Simulation summary

VCoO₄ [Pnma, orthorhombic]
functional: r2SCAN+U
magnetic moment: 0.00 μB per atom

Ba₃O₇Te₂ [P1̄, triclinic]
functional: r2SCAN
magnetic moment: 0.00 μB per atom

Ta₂La₉PoO₂₁ [P1, triclinic]
functional: r2SCAN
electronic permittivity by r2SCAN: 4.52

W₂NbCuSe₆ [P6₃/mcm, hexagonal]
functional: r2SCAN+rVV10
shear modulus: 43 GPa
Young's modulus: 110 GPa

Sc2HfO4S [R-3m]
functional: r2SCAN
calculated band gap: 2.86 eV

InCaGe₂Te₄ [R3̄m, rhombohedral]
functional: r2SCAN
magnetic moment: 0.00 μB per atom

LiTa6Nb12C15S6 [P-31m]
functional: r2SCAN
formation energy: -0.82 eV per atom

KTi3N4 [R-3m]
functional: PBEsol
formation energy: -1.45 eV per atom

NaIr4GaAl2Ge [P4/nmm]
functional: r2SCAN+rVV10
magnetic moment: 0.00 μB per atom

Na4Pt3Bi2 [P-62m]
functional: r2SCAN
magnetic moment: 0.00 μB per atom

CuNbF8 [P2/c]
functional: r2SCAN+rVV10
shear modulus: 17 GPa
Young's modulus: 43 GPa

Ti₇Zr₄SbO₂₄ [P1, triclinic]
functional: r2SCAN
density: 5.15 g/cm³
energy above competing phases: 27 meV/atom
cohesive energy: 6.79 eV/atom

AgIn5S8 [F-43m]
functional: DD-r2SCANH with spin-orbit coupling
calculated band gap: 1.24 eV
expt.: AgIn5S8 (alloy, Fd-3m): band gap = 1.79 eV (300 K, optical absorption edge)

Mn3Fe8Si5 [Pm-3m], (110) surface
functional: RPBE
remark: on the MnFe2Si side of (110), next to Fe and Mn, at a higher saddle than the lowest, with the bond at 1.83 Å
transition-state energy for splitting N2 in RPBE: 0.99 eV

VSiO3 [R-3]
functional: r2SCAN+U
magnetic moment: 0.00 μB per atom

Zr₂GaCS₂ [P3̄m1, trigonal]
functional: r2SCAN
shear modulus: 63 GPa
Young's modulus: 149 GPa

Sn₄TiGe₃O₁₂ [I4̄2d, tetragonal]
functional: DD-RSH-CAM with spin-orbit coupling
calculated band gap: 4.21 eV

SnCu₅NiGe [Pm, monoclinic], (100) surface plane
functional: r2SCAN
adsorption energy of whole H2 in r2SCAN: -0.14 eV

SnPdTe [Pbca, orthorhombic]
functional: r2SCAN
density: 8.14 g/cm³
energy above competing phases: -55 meV/atom
cohesive energy: 3.66 eV/atom
states at Fermi level: 0.16 per eV per atom

In₂CaS₄ [Cccm, orthorhombic]
functional: r2SCAN+rVV10
bulk modulus: 43 GPa

ZnH₂O [P2₁3, cubic]
functional: r2SCAN
formation energy: -0.71 eV per atom

GaTi2VO8 [Cmce], (001) surface, against: Si
functional: HSE06, as a correction to r2SCAN+rVV10
ionisation energy by HSE06: 8.36 eV
electron affinity by HSE06: 5.93 eV

Mg₂Sr₆As₂Te₅ [R3̄m, rhombohedral]
functional: r2SCAN+rVV10
volume: 32.8 Å³ per atom

Tl2TiF6 [P-3m1], (0001) surface
functional: PBEsol
surface energy: 0.10 J/m²